Computed values

When Sr<sub>4</sub>Ta<sub>2</sub>O<sub>9</sub> (P-3c1) is calculated with HSE, the calculated band gap is 5.82 eV. As measured, Sr4Ta2O9 (cubic) has a band gap of 4.81 eV (powder).

When Ca<sub>3</sub>Si<sub>2</sub>P<sub>4</sub> (P2<sub>1</sub>/c) is calculated with HSE, the calculated band gap is 1.49 eV.

We ran HSEsol on TaIBr<sub>4</sub> (P-1) and found that its calculated band gap is 2.52 eV.

We ran HSE on Sr<sub>2</sub>Si<sub>5</sub>N<sub>8</sub> (Pmn2<sub>1</sub>) and found that its calculated band gap is 4.46 eV. In experiments on it, the band gap is 4.68 eV (orthorhombic, powder, diffuse reflection spectroscopy).

When CaAs<sub>2</sub>O<sub>6</sub> (P-31m) is calculated with PBE0, the calculated band gap is 6.60 eV.

We ran TASK on chalcopyrite-type LiPN<sub>2</sub> and found that its calculated band gap is 5.25 eV.

We ran r²SCAN on half-Heusler LiMgSb and found that its calculated band gap is 1.53 eV.

When CuHg<sub>2</sub>InS<sub>4</sub> (I-4) is calculated with HSE, the calculated band gap is 0.73 eV.

We ran HSE on Hg2CdSe3 (Cc) and found that its calculated band gap is 0.34 eV.

When silver(I) selenide (Ag<sub>2</sub>Se) (Pnma) is calculated with HSE, the calculated band gap is 0.18 eV. Measurements on Ag2Se (P212121) find a band gap of 0.07 eV (approximate).

We ran HSE on Ba<sub>4</sub>Fe<sub>2</sub>Se<sub>4</sub>I<sub>5</sub> (I4/m) and found that its calculated band gap is 2.15 eV.

We ran HSE on BeSiSb2 (I-42d) and found that its calculated band gap is 0.95 eV.

We ran r²SCAN on Ca4CdTl3 (I4/mmm) and found that its calculated band gap is 0.00 eV.

When beta-silver orthovanadate is calculated with HSE, the calculated band gap is 2.02 eV.

We ran HSE on bismuth telluride bromide (BiTeBr) (P3m1) and found that its calculated band gap is 1.73 eV. In the lab, it shows a band gap of 0.47 eV (295 K, indirect, absorption edge).

We ran r²SCAN on ScOs<sub>3</sub>B<sub>2</sub> (P6/mmm) and found that its calculated band gap is 0.00 eV.

We ran B3LYP on MgZnS<sub>2</sub> (P-4m2) and found that its calculated band gap is 3.95 eV.

When La<sub>2</sub>CoSb<sub>4</sub> (P-4m2) is calculated with r²SCAN, the calculated band gap is 0.00 eV.

When Na<sub>6</sub>Au<sub>2</sub>Zn (C2/m) is calculated with r²SCAN, the calculated band gap is 0.00 eV.

We ran HSE on CeV<sub>2</sub>O<sub>5</sub> (Cmcm) and found that its calculated band gap is 1.25 eV.

When K2NiF4-type barium orthostannate is calculated with HSE, the calculated band gap is 4.36 eV.

When B1 sodium bromide is calculated with HSE, the calculated band gap is 5.50 eV. In the lab, NaBr (Fm-3m) shows a band gap of 7.4 eV.

When Ca<sub>5</sub>MnO<sub>6</sub> (C2/m) is calculated with r²SCAN, the calculated band gap is 2.78 eV.

When carbon (C) (Immm) is calculated with HSE, the calculated band gap is 1.36 eV. In experiments on C (diamond, Fd-3m), the band gap is 5.4 eV (298 K).

When lithiotantite (LiTa<sub>3</sub>O<sub>8</sub>) is calculated with HSE, the calculated band gap is 5.26 eV.

When MgGa<sub>2</sub>SiN<sub>4</sub> (I-42m) is calculated with HSE, the calculated band gap is 4.19 eV.

We ran DD-r²SCANH with spin-orbit coupling on AgCdGaTe<sub>3</sub> (I-42d) and found that its calculated band gap is 1.12 eV.

We ran DD-RSH-CAM with spin-orbit coupling on BaC4O4 (I4/mcm) and found that its calculated band gap is 6.00 eV.

When YGaTeO<sub>6</sub> (P-31c) is calculated with HSE, the calculated band gap is 5.32 eV.

We ran HSE on thortveitite-type scandium pyrogermanate and found that its calculated band gap is 6.33 eV.

When LuYO<sub>2</sub>(O<sub>2</sub>) (Cm) is calculated with HSE, the calculated band gap is 5.85 eV.

When Sr2PtGa (R3m) is calculated with vdW-DF-cx, the calculated band gap is 0.00 eV.